Simulation summary

FeCoNi2B2 (space group Fmm2)
functional: DFT-PBE
energy of formation: -0.24 eV per atom

Li8GeO6 (space group P63cm)
functional: DFT (LDA)
volume: 8.8 Å³ per atom
experimental value: volume = 9.37 Å³/atom (diffraction)

FeCo$_{2}$Ni$_{4}$Au (space group Pmm2), +2% biaxial strain parallel to (100)
functional: WC
density of states within about 0.2 eV of the Fermi level: 1.018 states/eV per atom
spin polarisation near the Fermi level: -67.42 %
largest spin moment on one atom: 2.714 μB

Mg$_{2}$CdZn$_{2}$O$_{5}$ (space group Imm2)
functional: HSEsol
theoretical smallest direct gap: 2.357 eV

In2ClI (space group Amm2)
functional: rVV10
volume: 34.5 Å³ per atom

TiAuAg$_{2}$ (space group P4/mmm)
functional: DFT-PBE
theoretical band gap: 0.00 eV

In$_{2}$SeS (space group R3m), +1.5% biaxial strain parallel to (0001)
functional: PBE+D3(BJ)
lattice constant a: 4.019 Å
lattice constant c: 24.22 Å
density: 5.010 g/cm³
mean distance to the nearest neighbour: 2.612 Å
shortest distance from In to its first shell of neighbours: 2.569 Å
longest distance from In to its first shell of neighbours: 2.799 Å

rock-salt BaS
functional: DFT-PBEsol
bulk modulus: 47 GPa
experimental value: bulk modulus = 39.42 GPa (powder)

CuCoTiO$_{4}$ (space group Imma), -0.5% biaxial strain parallel to (001)
functional: DFT-PBEsol
energy relative to the unstrained cell: 0.471 meV/atom
mean in-plane stress, positive in tension: -1.322 GPa

cubic BaZrO3 (space group Pm-3m), +2% biaxial strain in the (110) plane
functional: DFT-PBE
theoretical smallest direct gap: 3.189 eV
experimental value: unstrained BaZrO3 (cubic perovskite, Pm-3m): smallest direct gap = 4.86 eV (UV-visible transmittance)

tetragonal gamma-LiAlO$_{2}$
functional: DFT-PBEsol
remark: without LO-TO splitting
top optical phonon: 830 cm⁻¹

HgRuP$_{2}$ (space group R3m), P = 3 GPa
functional: DFT-r2SCAN
volume: 20.1 Å³ per atom

Co$_{2}$Cu (space group P$\bar{3}$m1)
functional: DFT-PBE
Drude plasma energy (in the basal plane): 6.486 eV
Drude plasma energy (along c): 5.831 eV
resistivity times mean free path, ρλ (mean over directions): 7.734 10⁻¹⁶ Ω m²
resistivity times mean free path, ρλ (in the basal plane): 6.990 10⁻¹⁶ Ω m²
resistivity times mean free path, ρλ (along c): 9.825 10⁻¹⁶ Ω m²
Poisson's ratio (Hill average): 0.299

Ta$_{2}$MoLi (space group Fm$\bar{3}$m), lattice fixed to that of Ta$_{2}$MoZn
functional: DFT-PBE
remark: doubtful
mean Fermi velocity: 3.687 10⁵ m/s

MnGe$_{3}$SSe$_{3}$ (space group R3m)
functional: SevenNet-0 (machine-learned potential)
remark: doubtful: it relaxed to a cell whose proportions differ from the given one's by over 8%
lowest optical phonon at the zone centre (negative if imaginary): 15.17 cm⁻¹

KMgScN$_{2}$ (space group P$\bar{4}$m2), ε_[001] = +2.4%, uniaxial
functional: PBE0+D3(BJ)-ATM
theoretical smallest direct gap: 4.095 eV